{"formula": "monoclinic H2NiO2", "sg": "C2/m, no. 12", "lab value": "H2NiO2 (beta, brucite type, P-3m1): ordered moment = 2 μB (powder, for Ni, neutron diffraction)", "xc": "rVV10", "highest Γ-point phonon frequency of the simulation cell [cm⁻¹]": 3574, "largest atomic spin magnetic moment [μB]": 1.576}
{"formula": "B2 common salt", "xc": "DFT-PBE", "highest Γ-point phonon frequency of the simulation cell [cm⁻¹]": 79.89, "ΔE relative to the B1 phase [meV/atom]": 154.8}
{"formula": "GeO (germanous oxide)", "case": "atomically thin sheet", "xc": "SevenNet-0 (machine-learned potential)", "highest Γ-point phonon frequency of the simulation cell [cm⁻¹]": 521.8}
{"formula": "tetragonal Pb4SSe3", "sg": "I4/mmm, no. 139", "xc": "GFN1-xTB (tight binding)", "highest Γ-point phonon frequency of the simulation cell [cm⁻¹]": 262.4}
{"formula": "cubic rubidium nickel trifluoride", "sg": "Pm-3m, no. 221", "xc": "DFT-r2SCAN", "highest Γ-point phonon frequency of the simulation cell [cm⁻¹]": 490.9, "largest atomic spin magnetic moment [μB]": 1.714}
{"formula": "tetragonal MnPtAgPb", "sg": "P-42m, no. 111", "xc": "SevenNet-0 (machine-learned potential)", "highest Γ-point phonon frequency of the simulation cell [cm⁻¹]": 157.6, "total energy with respect to the F-43m-ordered phase [meV/atom]": 27.10}
{"formula": "fluorite-type niobium dihydride", "sg": "Fm-3m, no. 225", "xc": "PET-OMat-S (machine-learned potential)", "highest Γ-point phonon frequency of the simulation cell [cm⁻¹]": 1317}
{"formula": "rhombohedral Bi", "sg": "R-3m", "xc": "PET-OMAD-S (machine-learned potential)", "highest Γ-point phonon frequency of the simulation cell [cm⁻¹]": 91.39}
{"formula": "orthorhombic WMoS3O", "sg": "Imma, no. 74", "xc": "CHGNet 0.3.0 (machine-learned potential)", "highest Γ-point phonon frequency of the simulation cell [cm⁻¹]": 471.8}
{"formula": "CdO", "sg": "Fm-3m", "xc": "DFT-PBEsol", "highest Γ-point phonon frequency of the simulation cell [cm⁻¹]": 432.3}
{"formula": "tetragonal MgMnTe2", "sg": "P-4m2, no. 115", "case": "uniaxial strain ε = +1.2% along [001]", "xc": "MACE-MPA-0+D3(BJ) (machine-learned potential)", "highest Γ-point phonon frequency of the simulation cell [cm⁻¹]": 254.5, "elastic strain energy [meV/atom]": 0.263, "uniaxial stress (tension positive) [GPa]": 0.224}
{"formula": "α-ferric fluoride", "case": "+3% (0001) biaxial strain", "xc": "PET-OMat-S (machine-learned potential)", "remark": "doubtful: the cell's symmetry or starting geometry may have kept it from a lower structure", "highest Γ-point phonon frequency of the simulation cell [cm⁻¹]": 649.1, "elastic strain energy [meV/atom]": 10.93, "average in-plane stress (σxx + σyy)/2 (tensile > 0) [GPa]": -1.388}
{"formula": "WCrO6", "sg": "P4cc", "xc": "PET-MAD-S 1.6 (machine-learned potential)", "highest Γ-point phonon frequency of the simulation cell [cm⁻¹]": 1051}
{"formula": "WSO6", "sg": "P4mm", "xc": "PET-OMat-S (machine-learned potential)", "highest Γ-point phonon frequency of the simulation cell [cm⁻¹]": 1246}
{"formula": "MgO (magnesium monoxide)", "xc": "DFT-PBE", "highest Γ-point phonon frequency of the simulation cell [cm⁻¹]": 551.6}
{"formula": "monoclinic HfTiVN3", "sg": "C2/c, no. 15", "xc": "PET-OMat-S (machine-learned potential)", "highest Γ-point phonon frequency of the simulation cell [cm⁻¹]": 713.0, "total energy with respect to the Imm2-ordered phase [meV/atom]": -0.655}
{"formula": "tetragonal BaSrZrTiO6", "sg": "P42/mmc, no. 131", "xc": "DFT-PBEsol", "highest Γ-point phonon frequency of the simulation cell [cm⁻¹]": 811.0, "total energy with respect to the F-43m-ordered phase [meV/atom]": -1.952}
{"formula": "orthorhombic InAuO", "sg": "Cmme, no. 67", "xc": "MACE-MPA-0 (machine-learned potential)", "highest Γ-point phonon frequency of the simulation cell [cm⁻¹]": 543.0}
{"formula": "orthorhombic TaSbO5", "sg": "Pmmm, no. 47", "xc": "DFT-PBE", "highest Γ-point phonon frequency of the simulation cell [cm⁻¹]": 879.3, "total energy with respect to the Pmma-ordered phase [meV/atom]": 17.92}
{"formula": "tetragonal CaTiO3", "sg": "I4/mcm", "xc": "DFT (LDA)", "highest Γ-point phonon frequency of the simulation cell [cm⁻¹]": 849.8}
{"formula": "HgMnTe2", "sg": "Pmmm", "xc": "PET-OMat-S (machine-learned potential)", "highest Γ-point phonon frequency of the simulation cell [cm⁻¹]": 135.0}
{"formula": "trigonal NaNbO2", "sg": "P-3m1, no. 164", "xc": "SevenNet-0 (machine-learned potential)", "highest Γ-point phonon frequency of the simulation cell [cm⁻¹]": 624.5, "total energy with respect to the P63/mmc-ordered phase [meV/atom]": 532.1}
{"formula": "tetragonal Mn2AuIn", "sg": "P4/mmm, no. 123", "xc": "MACE-MPA-0 (machine-learned potential)", "highest Γ-point phonon frequency of the simulation cell [cm⁻¹]": 182.8}
{"formula": "CsMgF3", "sg": "Pm-3m", "xc": "DFT-PBEsol", "highest Γ-point phonon frequency of the simulation cell [cm⁻¹]": 390.2}
{"formula": "tetragonal MnSe (manganese monoselenide)", "sg": "I-4m2, no. 119", "case": "-3.6% (110) biaxial strain", "xc": "SevenNet-0 (machine-learned potential)", "remark": "doubtful", "highest Γ-point phonon frequency of the simulation cell [cm⁻¹]": 220.6, "elastic strain energy [meV/atom]": 8.594, "average in-plane stress (σxx + σyy)/2 (tensile > 0) [GPa]": -1.487}
{"formula": "orthorhombic TlCuO", "sg": "Pmmm, no. 47", "xc": "DFT-PBE", "highest Γ-point phonon frequency of the simulation cell [cm⁻¹]": 712.2}
{"formula": "monoclinic LiPSe2", "sg": "Cc, no. 9", "case": "fixed LiAsSe2 cell", "xc": "DFT-PBE", "highest Γ-point phonon frequency of the simulation cell [cm⁻¹]": 385.9}
{"formula": "LiGaS2", "sg": "Amm2", "xc": "DFT-PBEsol", "highest Γ-point phonon frequency of the simulation cell [cm⁻¹]": 401.3}
{"formula": "Ni", "sg": "I4/mmm", "xc": "MACE-MPA-0 (machine-learned potential)", "highest Γ-point phonon frequency of the simulation cell [cm⁻¹]": 267.6}
{"formula": "tetragonal TaP4", "sg": "P4/mmm, no. 123", "xc": "DFT-PBEsol", "highest Γ-point phonon frequency of the simulation cell [cm⁻¹]": 454.9}
{"formula": "zinc-blende cadmium monosulfide", "xc": "DFT-PBEsol", "highest Γ-point phonon frequency of the simulation cell [cm⁻¹]": 285.0}
{"formula": "tetragonal NbI4 (niobium(IV) iodide)", "sg": "P4/mcc, no. 124", "xc": "MACE-MPA-0 (machine-learned potential)", "remark": "doubtful: it relaxed to a cell whose proportions differ from the given one's by over 8%", "highest Γ-point phonon frequency of the simulation cell [cm⁻¹]": 167.3}